* Mo5Ru8Co (space group Cm), Pb substituting for Mo (next to 8 Mo and 4 Ru), 1 in 15: r²SCAN a-axis lattice constant 22.71 Å, lattice constant b 2.740 Å, unit-cell edge length c 6.398 Å, average bond length at the dopant site (12 nearest neighbors) 2.833 Å, per-atom volume change ΔV/V$_0$ 1.029 %
* copper(I) tetraiodomercurate(II) (space group P-42m, #111): r²SCAN a-axis lattice constant 6.100 Å, unit-cell edge length c 6.326 Å [measured: a = 6.08, c = 6.135 Å (diffraction)]
* LaBiO$_3$ (space group P2$_1$/c, #14): GGA-PBEsol a-axis lattice constant 6.964 Å, lattice constant b 6.327 Å, unit-cell edge length c 7.711 Å, ρ 7.838 g/cm^3, mean nearest-neighbor separation 2.247 Å, conventional unit cell angle β 99.08 degrees
* Sn2GeSi2 (space group C2/m), Al substituting for Ge, 1 in 6: GGA-PBEsol a-axis lattice constant 7.187 Å, lattice constant b 4.153 Å, unit-cell edge length c 17.57 Å, average bond length at the dopant site (4 nearest neighbors) 2.553 Å, per-atom volume change ΔV/V$_0$ 0.166 %
* corundum-type titanium(III) oxide, gold substitutional on titanium, x_Au = 6.25%: r²SCAN a-axis lattice constant 5.115 Å, unit-cell edge length c 13.86 Å, average bond length at the dopant site (6 nearest neighbors) 2.482 Å, per-atom volume change ΔV/V$_0$ 1.460 %
* Ti$_2$Nb$_2$CN$_3$ (space group P4mm, #99): r²SCAN a-axis lattice constant 3.085 Å, unit-cell edge length c 8.661 Å, ρ 6.763 g/cm^3, mean nearest-neighbor separation 2.121 Å, minimum atomic pair distance r$_{min}$ 2.061 Å
* ZnBi$_2$MnO$_6$ (space group R3, #146), cadmium substitutional on zinc, on 1 of 4 sublattice sites: HSE a-axis lattice constant 5.580 Å, unit-cell edge length c 13.86 Å, average bond length at the dopant site (6 nearest neighbors) 2.239 Å, per-atom volume change ΔV/V$_0$ 2.623 %
* Hf$_2$Ni$_2$Si$_3$ (space group P2$_1$/m, #11), arsenic substitutional on silicon (3-fold site), on 1 of 12 sublattice sites: r²SCAN a-axis lattice constant 3.826 Å, lattice constant b 6.401 Å, unit-cell edge length c 8.465 Å, average bond length at the dopant site (3 nearest neighbors) 2.404 Å, per-atom volume change ΔV/V$_0$ 0.747 %
* Hf$_3$ZrC$_2$Sn$_2$ (space group P3m1, #156): r²SCAN a-axis lattice constant 3.344 Å, unit-cell edge length c 14.46 Å
* Y$_2$CoAl (space group P4/mmm, #123), silicon substitutional on aluminum, on 1 of 8 sublattice sites: GGA-PBEsol a-axis lattice constant 3.390 Å, unit-cell edge length c 7.089 Å, average bond length at the dopant site (14 nearest neighbors) 3.239 Å, per-atom volume change ΔV/V$_0$ -0.681 %
* InGaAl4As6 (space group Cm): r²SCAN a-axis lattice constant 17.71 Å, lattice constant b 4.062 Å, unit-cell edge length c 8.131 Å
* Si3CGe2 (space group P3m1), Sn substituting for Ge (site 1 of 2), 1 in 8: r²SCAN a-axis lattice constant 3.681 Å, unit-cell edge length c 9.151 Å, average bond length at the dopant site (4 nearest neighbors) 2.475 Å, per-atom volume change ΔV/V$_0$ 2.506 %
* Cu$_2$Al$_3$ (space group P-3m1, #164), silver substitutional on aluminum (11-fold site), on 1 of 18 sublattice sites: r²SCAN a-axis lattice constant 4.118 Å, unit-cell edge length c 4.974 Å, average bond length at the dopant site (11 nearest neighbors) 2.737 Å, per-atom volume change ΔV/V$_0$ 0.446 %
* Ge$_5$Si$_5$C$_2$ (space group P1, #1), gallium substitutional on silicon (site 5 of 5), on 1 of 10 sublattice sites: r²SCAN a-axis lattice constant 3.615 Å, lattice constant b 6.484 Å, unit-cell edge length c 9.733 Å, average bond length at the dopant site (3 nearest neighbors) 2.185 Å, per-atom volume change ΔV/V$_0$ 0.324 %
* C15 TaV$_2$ (space group Fd-3m, #227): r²SCAN a-axis lattice constant 7.102 Å [measured: a = 7.16 Å (MgCu2 type, neutron diffraction)]
* P$_4$N$_3$Cl$_{11}$ (space group R3, #146): r²SCAN a-axis lattice constant 10.82 Å, unit-cell edge length c 14.51 Å